Calculated properties

Sn7GeAs8Se8 in P2 by r2SCAN+D3(BJ) (remark: without LO-TO splitting) => top zone-centre optical mode 287 cm⁻¹
In5As4Sb in I-4m2, +1.6% [001] uniaxial strain by r2SCAN (remark: without LO-TO splitting) => top zone-centre optical mode 222 cm⁻¹
AuIn5 in P4/mmm by PET-OMAD-S (machine-learned potential) (remark: without LO-TO splitting) => top zone-centre optical mode 109 cm⁻¹
VInBiF6 in P3 by PBEsol (remark: without LO-TO splitting) => top zone-centre optical mode 394 cm⁻¹
Sb3InSe2S2Te2 in Cm by r2SCAN+D3(BJ) (remark: without LO-TO splitting) => top zone-centre optical mode 258 cm⁻¹
BaIr2Cu in R3m by PBEsol (remark: without LO-TO splitting) => top zone-centre optical mode 225 cm⁻¹
ScGa2AlN4 in P2/m by PET-OMAD-S (machine-learned potential) (remark: without LO-TO splitting) => top zone-centre optical mode 683 cm⁻¹
TiGeO4 in Pmc21 by PBEsol (remark: without LO-TO splitting) => top zone-centre optical mode 903 cm⁻¹
LaSeF in R-3m, on the lattice of LaSF by PBEsol (remark: without LO-TO splitting) => top zone-centre optical mode 371 cm⁻¹
orthorhombic gadolinium scandium oxide, +2% [100] uniaxial strain by PBEsol (remark: without LO-TO splitting) => top zone-centre optical mode 643 cm⁻¹; vs experiment: unstrained GdScO3 (Pnma): highest zone-centre phonon = 669 cm⁻¹ (single crystal, polarized Raman scattering at room temperature)
SrPd2In in P63/mmc by r2SCAN (remark: without LO-TO splitting) => top zone-centre optical mode 183 cm⁻¹
IrSb2 in Fm-3m by PBEsol (remark: without LO-TO splitting) => top zone-centre optical mode 160 cm⁻¹
In2P3N5 in I-4m2, at 2 GPa by PET-OMat-S (machine-learned potential) (remark: without LO-TO splitting) => top zone-centre optical mode 470 cm⁻¹
K2FeGeTe4 in I-42m by PBEsol (remark: without LO-TO splitting) => top zone-centre optical mode 243 cm⁻¹
Rh2CuAl in P4mm by HSE06 (remark: without LO-TO splitting) => top zone-centre optical mode 319 cm⁻¹
SrHgSn in P63mc by PET-MAD-S 1.6 (machine-learned potential) (remark: without LO-TO splitting) => top zone-centre optical mode 134 cm⁻¹
MgZr2Rh in P4mm, at 3 GPa by MACE-MPA-0 (machine-learned potential) (remark: without LO-TO splitting) => top zone-centre optical mode 252 cm⁻¹
Mg2Cd3S5 in Imm2 by r2SCAN (remark: without LO-TO splitting) => top zone-centre optical mode 355 cm⁻¹
Li2CdI4 in P-42m, +2.4% biaxial strain in the (001) plane, other dimensions held by PBEsol (remark: without LO-TO splitting) => top zone-centre optical mode 291 cm⁻¹
Ge5SSeTe3 in Cm, biaxially strained by +1% in the (001) plane by r2SCAN (remark: without LO-TO splitting) => top zone-centre optical mode 260 cm⁻¹
InGa7Se6S2 in P3m1, +2% [11-20] uniaxial strain by r2SCAN+D3(BJ) (remark: without LO-TO splitting) => top zone-centre optical mode 324 cm⁻¹
VO2 (vanadium(IV) oxide) in Fm-3m, using the CrO2 cell parameters by LDA+U (remark: without LO-TO splitting) => top zone-centre optical mode 576 cm⁻¹; vs experiment: unstrained VO2 (low-temperature phase, P21/c): highest zone-centre phonon = 710 cm⁻¹ (infrared-active, E perpendicular to a_m, infrared spectroscopy)
InAl3AsSb3 in Cm, (001) plane strained biaxially by +3%, remaining dimensions unchanged by SevenNet-0 (machine-learned potential) (remark: without LO-TO splitting) => top zone-centre optical mode 271 cm⁻¹
CaPbC4N4S4 in C2 by PBEsol (remark: without LO-TO splitting) => top zone-centre optical mode 2036 cm⁻¹